As measured, GaP (wurtzite, P63mc) has a band gap of 2.13 eV (nanostructure, 4 K). wurtzite GaP (+3% biaxial strain in the (11-20) plane) was studied in DFT (LDA), where its calculated minimum direct energy gap equals 1.092 eV.
Within MACE-MPA-0 (machine-learned potential), Al2Co2Si (P-3m1) (+2% uniaxial strain along [0001], other dimensions held) (remark: without LO-TO splitting) is found to have a highest phonon wavenumber at q = 0 (without LO–TO splitting) of 334 1/cm.